Calculated properties

At the HSE level, lambda-LaBO3 shows a lattice thermal conductivity along a at 300 K by the Boltzmann equation in HSE06 of 3.20 W/(m K), a lattice thermal conductivity along b at 300 K by the Boltzmann equation in HSE06 of 3.13 W/(m K), a lattice thermal conductivity along c at 300 K by the Boltzmann equation in HSE06 of 3.14 W/(m K), a free path beyond which half of the heat is carried at 300 K by the Boltzmann equation in HSE06 of 13.7 nm, a mean lattice thermal conductivity with one isotope of each element at 300 K by the Boltzmann equation in HSE06 of 3.48 W/(m K) and a share of the heat-carrying phonons' scattering that is by four-phonon collisions at 300 K by the Boltzmann equation in HSE06 of 8.3 %. At the r²SCAN0 level, Pb2CrO5 (C2/m) shows a formation energy of -1.4 eV/atom. Experimentally, it has a formation enthalpy of -1172 kJ/mol (298.15 K, acid solution calorimetry). At the r²SCAN+U level, RbFeMo2O8 (P-3m1) shows a calculated band gap of 2.9 eV. At the r²SCAN+rVV10 level, Al5Se8 (F-43m) shows a shear modulus of 15 GPa and a Young's modulus of 41 GPa. At the r²SCAN level, Mg2In3CrS8 (R-3m) shows a shear modulus of 30 GPa and a Young's modulus of 79 GPa. At the HSE level, ZnBe2Te3 (Cc) (temperature: 300) shows a lattice thermal conductivity in its best direction at 300 K by the Boltzmann equation in HSE06 of 19.01 W/(m K), a mean lattice thermal conductivity with one isotope of each element at 300 K by the Boltzmann equation in HSE06 of 19.57 W/(m K), a share of the heat-carrying phonons' scattering that is by four-phonon collisions at 300 K by the Boltzmann equation in HSE06 of 7.2 %, a free path beyond which half of the heat is carried at 300 K by the Boltzmann equation in HSE06 of 229.1 nm, a lattice thermal conductivity along a at 300 K by the Boltzmann equation in HSE06 of 18.88 W/(m K) and a lattice thermal conductivity along b at 300 K by the Boltzmann equation in HSE06 of 16.89 W/(m K). At the phonons at Γ and the response to a field (r²SCAN) level, Be2SnGeSb4 (I-4) shows a static permittivity, as AMSET was given it of 15.2 and a polar phonon's effective energy of 17 meV. According to HSE06+D3, NdSb3Te6 (P21/m) has a volume of 31 Å³/atom. According to HSE06+D3, SmPt3H3 (P63/mmc) has a formation energy of -0.6 eV/atom. According to Boltzmann equation in the hybrid HSE06, BaMo2O4(PO4)2 (P21/c) (temperature: 300) has a mean lattice thermal conductivity at 300 K by the Boltzmann equation in HSE06 of 2.03 W/(m K), a lattice thermal conductivity in its worst direction at 300 K by the Boltzmann equation in HSE06 of 1.50 W/(m K), a ratio of the best direction's lattice thermal conductivity to the worst's at 300 K by the Boltzmann equation in HSE06 of 2.04, a mean width of the phonons, as a share of their frequency, at 300 K by the Boltzmann equation in HSE06 of 2.06 % and a share of the lattice thermal conductivity that is tunnelling between modes at 300 K by the Boltzmann equation in HSE06 of 15.88 %. At the r²SCAN+rVV10 level, a (0001) slab of Hg4In5Te (R-3m) shows a surface energy of 0.6 J/m2. According to r²SCAN, CaGa4O7 (C2/c) has a calculated band gap of 3.3 eV. According to r²SCAN+rVV10, Sr3AsP2 (P-62m) has a net magnetic moment of 0.0 μB/atom. At the r²SCAN level, LuMgCrS4 (Imma) shows a net magnetic moment of 0.0 μB/atom. According to r²SCAN, a (010) slab of Nb4Cr2Si5 (Ibam) has a work function of 4.2 eV. At the r²SCAN level, BiBO3 (P21/c) shows a lattice thermal conductivity in its best direction at 300 K by the Boltzmann equation in r2SCAN of 2.44 W/(m K). At the r²SCAN level, Mn8Sn5 (Pnma) shows a bulk modulus of 64 GPa. At the r²SCAN level, NiRhAs (P4/nmm) shows a resistivity at 300 K of a square wire 8 nm wide in r2SCAN, with any correction for spin-orbit coupling of 51.5 μΩ cm, a Drude lifetime of the electrons at 300 K of 33.0 fs, a phonon-limited resistivity at 77 K by Ziman's formula in r2SCAN, with any correction for spin-orbit coupling of 2.31 μΩ cm, a plasma energy in r2SCAN of 3.31 eV, a rise of the phonon-limited resistivity with temperature at 300 K in r2SCAN, with any correction for spin-orbit coupling of 0.357 % per K and a ratio of the highest to the lowest resistivity by direction in r2SCAN, with any correction for spin-orbit coupling of 1.31. At the HSE level, Cu2CdGeTe2S2 (Pmn21) shows a calculated band gap of 1.6 eV. According to Boltzmann equation in r²SCAN, with Hf's mass set to 91.2, HfZrO4 (P21/c) (temperature: 300, grain: 20, mass of: Hf, mass: 91.2) has a share of the lattice thermal conductivity that is tunnelling between modes at 300 K by the Boltzmann equation in r2SCAN, with one element's mass changed of 3.74 %, a share of the heat-carrying phonons' scattering that is by four-phonon collisions at 300 K by the Boltzmann equation in r2SCAN, with one element's mass changed of 6.2 %, a free path beyond which half of the heat is carried at 300 K by the Boltzmann equation in r2SCAN, with one element's mass changed of 29.4 nm, a lattice thermal conductivity along a at 300 K by the Boltzmann equation in r2SCAN, with one element's mass changed of 16.90 W/(m K), a lattice thermal conductivity along b at 300 K by the Boltzmann equation in r2SCAN, with one element's mass changed of 15.06 W/(m K) and a lattice thermal conductivity along c at 300 K by the Boltzmann equation in r2SCAN, with one element's mass changed of 17.49 W/(m K). According to r²SCAN, ZnAlPS (R3m) has a formation energy of -0.9 eV/atom. At the r²SCAN level, Mn2Co4NiSiB2 (P4/mbm) shows a volume of 10 Å³/atom. According to r²SCAN, Ho3N2 (P-3m1) has a bulk modulus of 110 GPa. According to r²SCAN+rVV10, BiRhSe (P213) has a net magnetic moment of 0.0 μB/atom. At the r²SCAN level, NbPt6Ga (Fm-3m) shows a logarithmic mean energy of the phonons that couple of 8.0 meV and a product of λ and the phonons' mean square energy in r2SCAN of 33 meV². At the r²SCAN+rVV10 level, Ag8Se (Cmmm) shows a formation energy of 0.0 eV/atom. At the r²SCAN+rVV10, from the optical spectrum level, LaAu3In4 (P4/mmm) shows a plasma energy of the free electrons of 5.51 eV. According to fully quasi-harmonic phonons in HSE06 (with r²SCAN's k-mesh correction), calcium ferrite-type CaAl2O4 (Pnma) has a mean linear thermal expansion at 300 K in the full quasi-harmonic approximation by HSE06 of 8.6 10⁻⁶/K. In the lab, CaAl2O4 (P21/c) shows a linear thermal expansion coefficient of 6.5 10⁻⁶/K (273 to 1073 K). At the Boltzmann equation in r²SCAN level, CdInSbTe (R3m) shows a share of the lattice thermal conductivity that is tunnelling between modes at 300 K by the Boltzmann equation in r2SCAN of 0.86 %, a ratio of the best direction's lattice thermal conductivity to the worst's at 300 K by the Boltzmann equation in r2SCAN of 1.05, a lattice thermal conductivity in its worst direction at 300 K by the Boltzmann equation in r2SCAN of 5.77 W/(m K), a mean width of the phonons, as a share of their frequency, at 300 K by the Boltzmann equation in r2SCAN of 1.58 % and a mean lattice thermal conductivity in r2SCAN at 300 K of 6 W/(m K). According to r²SCAN+rVV10, TlSn2Se3 (Immm) has a least plasma energy over polarisations of 3.66 eV, a ratio of the second-greatest to the greatest of the three principal plasma energies of 0.73, a share of sunlight that a flat surface absorbs of 50 %, a transmittance of daylight through a film 10 nm thick of 16 %, a plasmonic quality −ε1/ε2 at 633 nm of 0.00 and a reflectance at 633 nm of 49 %. At the phonons at Γ and the response to a field (r²SCAN+rVV10) level, Cs4P2Se9 (C2/c) shows a static permittivity, as AMSET was given it of 7.2 and a polar phonon's effective energy of 10 meV. At the Meep, on r²SCAN+U with the gap of HSE06 level, inverse trirutile Cr2WO6 shows a wire-grid extinction ratio at 248 nm of 17.7 dB and a wire-grid transmittance at 248 nm of 56 %.